Computed values

Within r2SCAN, rhombohedral TlIO3 (thallium iodate) (R3m, no. 160) is found to have an elastic tensor component C11 of 55.4 GPa, an elastic tensor component C12 of 24.3 GPa, an elastic tensor component C13 of 18.2 GPa, an elastic tensor component C33 of 30.0 GPa, an elastic tensor component C44 of 16.3 GPa and an elastic tensor component C14 of 2.4 GPa.

Within HSE06+SOC, free holes in orthorhombic InNbB2O6 (Pmn21, no. 31) is found to have a thermoelectric power (TEP) at 600 K with doping of 1e+18 per cubic centimetre of 684 μV/K, a thermoelectric power (TEP) at 600 K with doping of 1e+19 per cubic centimetre of 486 μV/K, a thermoelectric power (TEP) at 600 K with doping of 1e+20 per cubic centimetre of 291 μV/K and a thermoelectric power (TEP) at 600 K with doping of 1e+21 per cubic centimetre of 118 μV/K.

Within r2SCAN, orthorhombic CN (Pnnm, no. 58) (remark: without LO-TO splitting) is found to have a highest phonon wavenumber at q = 0 (without LO–TO splitting) of 1351 cm-1. Experiment gives CN (Pbca) a highest zone-centre phonon of 2340 cm⁻¹ (20 K, Raman spectroscopy).

Within PBEsol+SOC, rhombohedral Ba2PtCu (R3m, no. 160) is found to have an ωp (E ∥ a) of 3.1 eV and a plasma energy along the c axis of 3.1 eV.

Within r²SCAN+SOC, n-type carriers in rhombohedral GaAlSb2 (R3m, no. 160) (remark: The undoped crystal's own electrons and holes change the coefficient by 10 μV/K or more up to 10¹⁸ per cm³ at 900 K, and the second set's often at heavier doping and lower temperature too. Those values hang on the gap, and on giving electrons and holes the same relaxation time. r2SCAN usually makes a gap too narrow. HSE06 gives these bands a gap of 0.81 eV) is found to have a thermoelectric power (TEP) at 300 K with doping of 1e+18 per cubic centimetre of -167 μV/K, a thermoelectric power (TEP) at 300 K with doping of 1e+19 per cubic centimetre of -79 μV/K and a thermoelectric power (TEP) at 300 K with doping of 1e+20 per cubic centimetre of -70 μV/K.

rhombohedral BiCuF6 (R-3, no. 148) was studied in r2SCAN, where its convex hull distance ΔE_hull equals 31 meV per atom, its cohesive energy (E_coh) equals 3.54 eV per atom, its calculated density equals 5.60 g/cm³ and its formation energy with SOC equals -2.030 eV per atom.

Free holes in spinel zinc aluminum sulfide was studied in HSE06+SOC, where its (PF/τ)_max (300 K) equals 45 ×10¹⁰ W/(m K² s), its (PF/τ)_max (600 K) equals 79 ×10¹⁰ W/(m K² s) and its (PF/τ)_max (900 K) equals 100 ×10¹⁰ W/(m K² s).

Holes in InAl3As4 (P-43m) was studied in PBEsol on HSE06 bands+SOC, where its multivalley density of states effective mass (300 K) equals 1.0 m₀, its effective DOS at 300 K equals 2.6 ×10¹⁹ per cm³, its modelled thermoelectric power at 1 × 10¹⁸ carriers/cm³ and 300 K equals 440 μV/K, its PF_max (model, 300 K) equals 17 μW/(cm K²), its electronic dielectric constant equals 8.80 and its low-frequency dielectric constant ε(0) equals 11.0.

N-type carriers in weberite-type Ag2Te2O7 was studied in r²SCAN+SOC (remark: The undoped crystal's own electrons and holes change the coefficient by 10 μV/K or more up to 10²⁰ per cm³ at 300 K, up to 10²⁰ at 600 K and up to 10²⁰ at 900 K, and the second set's often at heavier doping and lower temperature too. Those values hang on the overlap, and on giving electrons and holes the same relaxation time. r2SCAN can close a real gap. HSE06 gives these bands a gap of 0.65 eV), where its thermoelectric power (TEP) at 900 K with doping of 1e+18 per cubic centimetre equals -88 μV/K, its thermoelectric power (TEP) at 900 K with doping of 1e+19 per cubic centimetre equals -87 μV/K, its thermoelectric power (TEP) at 900 K with doping of 1e+20 per cubic centimetre equals -87 μV/K and its thermoelectric power (TEP) at 900 K with doping of 1e+21 per cubic centimetre equals -54 μV/K.

hexagonal Ba3CaFe2O9 (P63/mmc, no. 194) (T = 300 K) was studied in r²SCAN+U, where its lattice thermal conductivity equals 2.6 W/m·K, its isotopically pure lattice thermal conductivity equals 2.7 W/m·K, its lattice contribution to the thermal conductivity with 100 nm grains equals 2.1 W/m·K, its lattice thermal diffusivity (D_lat) equals 1.1 mm²/s, its volumetric specific heat at constant volume equals 2.42 MJ/(m³ K) and its mode-heat-capacity-weighted average anharmonic linewidth as a percentage of frequency equals 2.0.

N-type carriers in tetragonal Sr4PtTi3O12 (P4/m, no. 83) was studied in r²SCAN+SOC, where its thermoelectric power (TEP) at 600 K with doping of 1e+18 per cubic centimetre equals -552 μV/K, its thermoelectric power (TEP) at 600 K with doping of 1e+19 per cubic centimetre equals -354 μV/K, its thermoelectric power (TEP) at 600 K with doping of 1e+20 per cubic centimetre equals -163 μV/K and its thermoelectric power (TEP) at 600 K with doping of 1e+21 per cubic centimetre equals -77 μV/K.

monoclinic Ba2Ag2ThSe5 (C2/m, no. 12) (T = 300 K) was studied in r²SCAN+rVV10, where its a-axis κph within one 100 nm crystallite equals 0.64 W/m·K, its phonon thermal conductivity in the b direction inside one 100 nm grain equals 1.2 W/m·K and its lattice thermal conductivity κL of an individual 100 nm crystallite along the c axis equals 0.46 W/m·K.

Within r²SCAN+SOC, Ca2AuN (Cmcm) (remark: The undoped crystal's own electrons and holes change the coefficient by 10 μV/K or more up to 10²⁰ per cm³ at 300 K, up to 10²⁰ at 600 K and up to 10²¹ at 900 K, and the second set's often at heavier doping and lower temperature too. Those values, of which some even have their sign reversed, hang on the overlap, and on giving electrons and holes the same relaxation time. r2SCAN can close a real gap. HSE06 gives these bands no gap) is found to have a ratio of a-axis electrical conductivity to relaxation time at 300 K without doping of 45 ×10¹⁸ per Ω m s, a ratio of a-axis electrical conductivity to relaxation time at 600 K without doping of 73 ×10¹⁸ per Ω m s, a ratio of a-axis electrical conductivity to relaxation time at 900 K without doping of 100 ×10¹⁸ per Ω m s, a σbb/τ at zero doping and T = 300 K of 0.69 ×10¹⁸ per Ω m s, a σbb/τ at zero doping and T = 600 K of 0.93 ×10¹⁸ per Ω m s and a σbb/τ at zero doping and T = 900 K of 1.4 ×10¹⁸ per Ω m s.

Within r²SCAN+SOC, n-type carriers in tetragonal Ca2Mg2As2O (I4/mmm, no. 139) is found to have a thermoelectric power (TEP) at 300 K with doping of 1e+18 per cubic centimetre of -359 μV/K, a thermoelectric power (TEP) at 300 K with doping of 1e+19 per cubic centimetre of -174 μV/K and a thermoelectric power (TEP) at 300 K with doping of 1e+20 per cubic centimetre of -52 μV/K.

trigonal Zr(HPO3)2 (zirconium phosphite) (P-3, no. 147) was studied in r²SCAN+rVV10 (remark: without LO-TO splitting), where its highest phonon wavenumber at q = 0 (without LO–TO splitting) equals 2541 cm-1.

Within r2SCAN, Sm2Sn2O7 (Fd-3m) is found to have a dimensionless Fröhlich coupling strength for electrons of 1.70, an electron polaron binding energy of 105 meV, an electron polaron effective mass of 0.48 m₀, a hole Fröhlich coupling constant of 3.66, a hole polaron binding energy of 233 meV and an effective mass of the hole polaron of 4.6 m₀.

BaCeO3 (Pnma) was studied in HSE06, where its electronic dielectric constant equals 4.42, its refraction index equals 2.10, its refractive index anisotropy (Δn) equals 0.019, its below-bandgap Fresnel reflectance equals 0.126 and its high-frequency polarizability α∞ equals 10.9 Å³ per formula unit.

Within r2SCAN, monoclinic Y2Ag2SeS3 (Cm, no. 8) is found to have a dimensionless Fröhlich coupling strength for electrons of 1.09, an electron polaron binding energy of 38 meV, an electron polaron effective mass of 0.54 m₀, a hole Fröhlich coupling constant of 1.29, a hole polaron binding energy of 45 meV and an effective mass of the hole polaron of 0.79 m₀.

Within HSE06+SOC, n-type carriers in triclinic Y3CuO6 (P-1, no. 2) is found to have a thermoelectric power (TEP) at 600 K with doping of 1e+18 per cubic centimetre of -710 μV/K, a thermoelectric power (TEP) at 600 K with doping of 1e+19 per cubic centimetre of -512 μV/K, a thermoelectric power (TEP) at 600 K with doping of 1e+20 per cubic centimetre of -314 μV/K and a thermoelectric power (TEP) at 600 K with doping of 1e+21 per cubic centimetre of -125 μV/K.

Within r²SCAN+rVV10, monoclinic TaOI2 (C2/m, no. 12) (T = 300 K) is found to have a cubic force at classical thermal amplitudes (% of harmonic) of 17, a percentage of the inverse lifetime of heat-carrying phonons due to four-phonon collisions of 12 and a coherences' conductivity κC as a percentage of total lattice thermal conductivity of 1.

monoclinic Cu2NiO4 (C2/c, no. 15) was studied in r²SCAN+U, where its formation energy per atom equals -0.8 eV per atom.

tetragonal Th2Tl (I4/mcm, no. 140) was studied in PBEsol+SOC, where its root-mean-square Fermi velocity equals 0.36 ×10⁶ m/s, its logarithmic average phonon frequency ω_log equals 7.8 meV, its root-mean-square phonon energy ħω_2 weighted by electron–phonon coupling equals 8.7 meV, its product λ⟨ω²⟩ of electron-phonon coupling strength and mean-square phonon energy equals 31 meV², its phonon energy at 50% of the integrated e-ph coupling strength λ equals 8.0 meV and its ħω_max equals 17 meV.

tetragonal YBiOS2 (P4/nmm, no. 129) (T = 300 K) was studied in r²SCAN+rVV10, where its lattice thermal conductivity (κl) along [100] equals 6.2 W/m·K, its κL,b equals 6.2 W/m·K and its lattice thermal conductivity along the c axis equals 1.6 W/m·K.

WO3 (Pnma) was studied in r²SCAN+SOC (remark: The undoped crystal's own electrons and holes change the coefficient by 10 μV/K or more up to 10¹⁹ per cm³ at 900 K, and the second set's often at heavier doping and lower temperature too. Those values hang on the gap, and on giving electrons and holes the same relaxation time. r2SCAN usually makes a gap too narrow. HSE06 gives these bands a gap of 1.95 eV), where its number density of carriers of each sign without doping at 900 K equals 3e+17 cm^-3.

monoclinic MnCr2Se6 (C2/m, no. 12) (T = 300 K) was studied in r²SCAN+rVV10 (remark: metallic, and in good metals electrons carry most of the heat; the lattice part leaves out scattering by electrons, so may be too high), where its lattice thermal conductivity equals 6.6 W/m·K, its isotopically pure lattice thermal conductivity equals 6.7 W/m·K, its lattice contribution to the thermal conductivity with 100 nm grains equals 4.4 W/m·K, its lattice thermal diffusivity (D_lat) equals 3.4 mm²/s, its volumetric specific heat at constant volume equals 1.91 MJ/(m³ K) and its mode-heat-capacity-weighted average anharmonic linewidth as a percentage of frequency equals 1.0.

rhombohedral CaMnF6 (R-3, no. 148) (T = 300 K) was studied in r²SCAN+U, where its lattice thermal conductivity equals 1.6 W/m·K, its isotopically pure lattice thermal conductivity equals 1.6 W/m·K, its lattice contribution to the thermal conductivity with 100 nm grains equals 1.4 W/m·K, its lattice thermal diffusivity (D_lat) equals 0.68 mm²/s, its volumetric specific heat at constant volume equals 2.42 MJ/(m³ K) and its mode-heat-capacity-weighted average anharmonic linewidth as a percentage of frequency equals 5.9.

monoclinic Al2Te5 (C2/m, no. 12) was studied in HSE06+SOC, where its σ/τ at zero doping and T = 900 K equals 0.0018 ×10¹⁸ per Ω m s.

cubic ZnMnCr4Se8 (F-43m, no. 216) was studied in r2SCAN, where its phonon cut-off frequency ν_max equals 294 cm-1, its average phonon frequency equals 178 cm-1, its Debye temperature from the mean phonon frequency equals 341 K, its largest gap in the phonon spectrum equals 16 cm-1, its ZPE equals 33.0 meV per atom and its specific heat at constant volume at 298 K equals 0.340 J/g·K.

rhombohedral MnPd3O8 (R-3m, no. 166) was studied in r2SCAN, where its rms vibrational amplitude of manganese in the c direction at 298 K equals 0.057 Å, its rms vibrational amplitude of manganese in a direction perpendicular to c at 298 K equals 0.068 Å, its rms vibrational amplitude of palladium in the c direction at 298 K equals 0.063 Å, its rms vibrational amplitude of palladium in a direction perpendicular to c at 298 K equals 0.059 Å, its rms vibrational amplitude of oxygen in the c direction at 298 K equals 0.075 Å and its rms vibrational amplitude of oxygen in a direction perpendicular to c at 298 K equals 0.075 Å.

Holes in Ag2CdSiSe2S2 (Fmm2) was studied in HSE06+SOC, where its thermoelectric power (TEP) at 300 K with doping of 1e+18 per cubic centimetre equals 542 μV/K, its thermoelectric power (TEP) at 300 K with doping of 1e+19 per cubic centimetre equals 346 μV/K, its thermoelectric power (TEP) at 300 K with doping of 1e+20 per cubic centimetre equals 168 μV/K and its thermoelectric power (TEP) at 300 K with doping of 1e+21 per cubic centimetre equals 55 μV/K.

Within r2SCAN, orthorhombic CaNiGe2 (Cmcm, no. 63) is found to have a resistivity ρ at 300 K of 22 μΩ cm.

Within r2SCAN, scheelite-type europium(II) molybdate is found to have a mean onsite force constant of the europium atoms of 116 N/m, a mean onsite force constant of the molybdenum atoms of 801 N/m and a mean onsite force constant of the oxygen atoms of 205 N/m.